Computed values

Q: What does PET-OMat-S (machine-learned potential) give for Ba2FeNbO6 (P4/mmm) (remark: not the ground state)?
A: The bulk modulus is 139 GPa.

Q: What does MACE-MPA-0 (machine-learned potential) give for tetragonal Pb₂ScTaO₆ (lead scandium tantalum oxide) (P4/mmm) (remark: without LO-TO splitting)?
A: The highest zone-center phonon frequency is 734 cm⁻¹.
As measured, Pb2ScTaO6 (Fm-3m) has a highest zone-centre phonon of 823 cm⁻¹ (single crystal, Raman scattering).

Q: What does GGA-PBEsol give for hexagonal Ca₃HfCAs₂ (P6̄m2)?
A: The density is 4.662 g/cm³, the mean distance to the nearest neighbour is 2.601 Å, the lattice constant a is 4.108 Å, the lattice constant c is 11.22 Å and the mean distance from the Hf site to its 3 nearest neighbours is 2.372 Å.

Task: estimate the PBE+U result for rhombohedral MnS (manganous sulfide) (R3̄m).
Answer: largest spin moment on one atom 4.411 μB
In the lab, MnS (α, Fm-3m) shows an ordered moment of 5 μB (for Mn, low temperature, neutron diffraction).

Q: What does PET-OMat-S (machine-learned potential) give for monoclinic CoAgAlAs (Pm)?
A: The lowest optical phonon at the zone centre (negative if imaginary) is 50.11 cm⁻¹.

Q: What does MACE-MPA-0 (machine-learned potential) give for trigonal Sn₂Ge₅Si₅ (P3m1)?
A: The volume is 23.9 Å³ per atom.

Task: estimate the LAK result for tetragonal MnFeAs (P4/nmm) (+1.5% uniaxial strain along [110]).
Answer: density of states within about 0.4 eV of the Fermi level 0.683 states/eV per atom and largest spin moment on one atom 3.788 μB
Experiment gives unstrained MnFeAs (Cu2Sb type, P4/nmm) an ordered moment of 3.6 μB (for Mn, M(II) site, mainly Mn).

Task: estimate the GGA-PBEsol result for bcc cobalt metal.
Answer: density 9.255 g/cm³, mean distance to the nearest neighbour 2.395 Å, lattice constant a 2.765 Å and mean distance from the Co site to its 8 nearest neighbours 2.395 Å
In the lab, it shows a = 2.82 Å (bcc). In the lab, Co (α, hexagonal, P63/mmc) shows a density of 8.9 g/cm³.

Task: estimate the MACE-MPA-0 (machine-learned potential) result for cubic Ag₆AsPO₈ (P23) (at 4 GPa).
Answer: volume 14.2 Å³ per atom

Q: What does WC give for gamma-TiCu (P4/nmm) (+1% biaxial strain in the (100) plane, other dimensions held)?
A: The density of states at the Fermi level is 0.634 states/eV per atom and the mean Fermi velocity is 3.856 10⁵ m/s.

Q: What does optB88-vdW give for monoclinic AgCu₅Sn₂ (Pm)?
A: The density of states within about 0.4 eV of the Fermi level is 0.253 states/eV per atom.

Task: estimate the GGA-PBEsol result for L12 Ni₃Au.
Answer: lowest optical phonon at the zone centre (negative if imaginary) 141.5 cm⁻¹

Q: What does PET-MAD-S 1.6 (machine-learned potential) give for monoclinic TaW (P2/m) (+1% uniaxial strain along [100])?
A: The volume is 17.0 Å³ per atom.

Q: What does r²SCAN give for ThSn3 (Pm-3m) (on the lattice of ThRh3)?
A: The mean distance to the nearest neighbour is 2.901 Å and the mean distance from the Sn site to its 12 nearest neighbours is 2.901 Å.

Task: estimate the GGA-PBEsol result for rhombohedral KPt₂S₃ (R3̄m).
Answer: calculated band gap 1.18 eV

Task: estimate the GFN1-xTB (tight binding) result for trigonal TiS₂ (titanium disulphide) (P3̄m1) (remark: doubtful: it relaxed to a cell whose proportions differ from the given one's by over 8%; without LO-TO splitting).
Answer: highest zone-center phonon frequency 312 cm⁻¹

Q: What does PW91 give for KHfPBr2 (P-6m2)?
A: The volume is 31.4 Å³ per atom.

Task: estimate the GGA-PBE result for orthorhombic NbV₃O₈ (Cmmm) (+2.25% shear strain between [001] and [100]).
Answer: density of states within about 0.4 eV of the Fermi level 0.453 states/eV per atom, spin polarisation near the Fermi level 92.52 %, largest spin moment on one atom 1.352 μB, energy relative to the unstrained cell 1.817 meV/atom and shear stress 2.451 GPa

Q: What does MACE-MPA-0 (machine-learned potential) give for tetragonal Sc₂InN₃ (P4/mmm) (+1.5% uniaxial strain along [001]) (remark: without LO-TO splitting)?
A: The highest zone-center phonon frequency is 555 cm⁻¹.

Task: estimate the PET-OMat-S+D3(BJ) (machine-learned potential) result for monoclinic BiNbI₈ (C2/m).
Answer: volume 38.9 Å³ per atom

Q: What does HSE06@PBE give for monoclinic SrC₂N₂Se₂ (C2/c)?
A: The calculated band gap is 4.34 eV.

Task: estimate the PET-OMAD-S+D3(BJ) (machine-learned potential) result for tetragonal NaInTe₂ (I4/mcm).
Answer: shear modulus (Hill average) 12.26 GPa, Young's modulus (Hill average) 32.41 GPa, elastic constant C11 39.31 GPa, elastic constant C12 27.91 GPa, elastic constant C13 18.69 GPa and elastic constant C33 65.96 GPa

Q: What does GGA-PBEsol give for rhombohedral ordered KCl₀.₈I₀.₂ (R3̄m)?
A: The bulk modulus is 17 GPa.

Q: What does PBEsol+D3 give for monoclinic BiSbTe₃ (P2/m) (remark: doubtful: the gap is so narrow that the bands may be crossed or inverted)?
A: The calculated band gap is 0.09 eV.